First-principles data

Within AM05, CaPt5 in P6/mmm (remark: doubtful: it includes the strain energy of another functional's geometry) is found to have a heat of formation of -0.48 eV atom⁻¹.

Within r2SCAN+rVV10, ScBi2FeO6 in R3 (remark: doubtful: it includes the strain energy of another functional's geometry) is found to have a heat of formation of -2.08 eV atom⁻¹.

Within PBEsol, tetragonal BaSnHf2O6 in P4/mmm, tetragonal is found to have a heat of formation of -3.01 eV atom⁻¹.

InSb in Immm was studied in r2SCAN (remark: doubtful: it includes the strain energy of another functional's geometry), where its heat of formation equals -0.03 eV atom⁻¹. In the lab, InSb (F-43m) shows a formation enthalpy of -30.5 kJ/mol.

Within MACE-MPA-0 (machine-learned potential), orthorhombic W3Nb in Cmmm, orthorhombic is found to have a heat of formation of -0.06 eV atom⁻¹.

Within PBEsol, monoclinic HfZrTiN3 in C2/m, monoclinic is found to have a heat of formation of -1.87 eV atom⁻¹.

tetragonal La2Ag4MgCd in P4/mmm, tetragonal was studied in MACE-MPA-0 (machine-learned potential), where its heat of formation equals -0.29 eV atom⁻¹.

cubic LiPd7 in Fm-3m, cubic was studied in PBE, where its heat of formation equals -0.17 eV atom⁻¹.

Within PBEsol, rhombohedral Pb4PtO6 in R-3c, rhombohedral is found to have a heat of formation of -0.93 eV atom⁻¹.

VNbAs2Cl2 in P2/m was studied in PBEsol, where its heat of formation equals -0.64 eV atom⁻¹.

GeBi2Sb2Te7 in P-3m1 was studied in rev-vdW-DF2, where its heat of formation equals -0.16 eV atom⁻¹.

Within revTPSS, CsY2CAs in P4mm (remark: doubtful: it includes the strain energy of another functional's geometry) is found to have a heat of formation of -0.41 eV atom⁻¹.

VMoN2 in P3m1 (P3m1 order with 19% unlike pairs) was studied in PBE, where its heat of formation equals -0.84 eV atom⁻¹.

monoclinic H4MgCdO4 in C2/m, monoclinic was studied in PBE+D3(BJ), where its heat of formation equals -1.43 eV atom⁻¹.

zinc-blende MgO was studied in WC, where its heat of formation equals -2.67 eV atom⁻¹. In the lab, MgO (rock salt, Fm-3m) shows a formation enthalpy of -143.9 kcal/mol.

cubic TiSiO4 in F-43m, cubic was studied in PBE, where its heat of formation equals -2.84 eV atom⁻¹.

Within PBEsol, hexagonal TaNb3N4 in P-6m2, hexagonal is found to have a heat of formation of -1.34 eV atom⁻¹.

hexagonal WAl5 in P6322, hexagonal was studied in r2SCAN (remark: doubtful: it includes the strain energy of another functional's geometry), where its heat of formation equals -0.18 eV atom⁻¹.

cubic Li2TaNbO6 in Fm-3m, cubic was studied in MACE-MPA-0 (machine-learned potential), where its heat of formation equals -2.60 eV atom⁻¹.

hexagonal B2NP in P-6m2, hexagonal was studied in LDA, where its heat of formation equals 0.02 eV atom⁻¹.

SnBi2Sb2Te7 in P-3m1 was studied in PET-OMat-S+D3(BJ) (machine-learned potential), where its heat of formation equals -0.20 eV atom⁻¹.

Within r2SCAN, cubic ScZrCo4 in F-43m, cubic (remark: doubtful: it includes the strain energy of another functional's geometry) is found to have a heat of formation of -0.17 eV atom⁻¹.

orthorhombic TiW2NbSi4 in Pmm2, orthorhombic was studied in rVV10 (remark: doubtful: it includes the strain energy of another functional's geometry), where its heat of formation equals -0.13 eV atom⁻¹.

Within RPBE, B2 CaCd in Pm-3m is found to have a heat of formation of -0.35 eV atom⁻¹.

AlB2-type MoB2 was studied in BLYP, where its heat of formation equals -0.16 eV atom⁻¹. When it is measured, the formation enthalpy is -96.3 kJ/mol (hexagonal, 298 K).

tetragonal ZnGaAlSe4 in I-4, tetragonal was studied in PBEsol, where its heat of formation equals -0.70 eV atom⁻¹.

Mg4HfTiO8 in C2/m was studied in r2SCAN+rVV10, where its heat of formation equals -3.24 eV atom⁻¹.

Within SevenNet-l3i5 (machine-learned potential), monoclinic Mn3FeSb4 in P2/m, monoclinic is found to have a heat of formation of -0.01 eV atom⁻¹.

Within LDA, monoclinic GaAlN2 in Cm, monoclinic is found to have a heat of formation of -1.23 eV atom⁻¹.

Ca2ZnO2Cl2 in I4/mmm was studied in PBEsol, where its heat of formation equals -2.30 eV atom⁻¹.

Within PBE, orthorhombic MnFe2Ni9 in Cmmm, orthorhombic (remark: doubtful: it includes the strain energy of another functional's geometry) is found to have a heat of formation of -0.11 eV atom⁻¹.

2H-WSSe in P63mc was studied in PBE+D3(BJ), where its heat of formation equals -0.75 eV atom⁻¹.